Calculated properties

* cubic aluminum arsenide, -2.4% biaxial strain in the (110) plane, other dimensions held: WC (remark: doubtful: the result may have an error that comes from the set-up or the analysis) mean electron effective mass 0.31 electron masses [experiment: unstrained AlAs (F-43m): electron mass 0.71 m_e (density-of-states, X minimum)]
* rock-salt CsH (Fm-3m): HSE06@PBE calculated band gap 3.2 eV [experiment: band gap 4.4 eV (at zero pressure)]
* Zn2MgSSe2 (I-4m2): PBE+D4 calculated smallest direct gap 1.804 eV
* B20 ruthenium monosilicide: HSE06 hybrid DFT calculated smallest direct gap 0.967 eV [experiment: band gap 0.31 eV (activated resistivity)]
* Mo2Ti2CN (I-4m2): r2SCAN meta-GGA (remark: without LO-TO splitting) highest zone-center phonon frequency 739 cm⁻¹
* ordered Sn0.5Ge0.5O2 (I41/a): HSE06@PBE calculated band gap 3.0 eV
* AuAgIn (F-43m): r2SCAN meta-GGA formation energy -0.1 eV per atom
* galena (lead sulfide) (Fm-3m), at 3 GPa: GGA-PBEsol longitudinal speed of sound in a polycrystal 3.844 km/s, transverse speed of sound in a polycrystal 2.084 km/s, elastic Debye temperature 238.2 K [experiment: PbS (Fm-3m) at ambient pressure: longitudinal speed of sound 3450 m/s, or 3.45 km/s (300 K, ultrasonic pulse-echo), Debye temperature 227 K (200 K, calorimetric); PbS (NaCl type, Fm-3m) at ambient pressure: transverse speed of sound 1910 m/s]
* CdTl2Cl4 (I4/mmm): r2SCAN meta-GGA mean electron effective mass 0.40 electron masses
* δ-Al3Pd2 (P-3m1): GGA-PBEsol formation energy -0.8 eV per atom
* ordered Ge0.25Si0.75 (P-4m2): MACE-MPA-0 (machine-learned potential) volume 21 Å³ per atom
* NaTaN2 (R-3m), -1.6% biaxial strain in the (11-20) plane: r2SCAN meta-GGA volume 12 Å³ per atom
* ordered Sc0.5Al0.5N (P4/mmm), -1.5% uniaxial strain along [110], other dimensions held: GGA-PBE mean electron effective mass 0.22 electron masses
* barium chloride (Fm-3m), on the lattice of SrCl2: PET-OMAD-S+D3(BJ) (machine-learned potential) bulk modulus 65 GPa [experiment: unstrained BaCl2 (Pnma): bulk modulus 47.2 GPa]
* tetragonal barium peroxide (I4/mmm), -1.2% biaxial strain in the (001) plane: SevenNet-0 (machine-learned potential) energy relative to the unstrained cell 2.643 meV/atom, mean in-plane stress, positive in tension -2.091 GPa
* Al3PSb2 (Imm2), on the lattice of Ga3PSb2: DFT-LDA calculated smallest direct gap 0.758 eV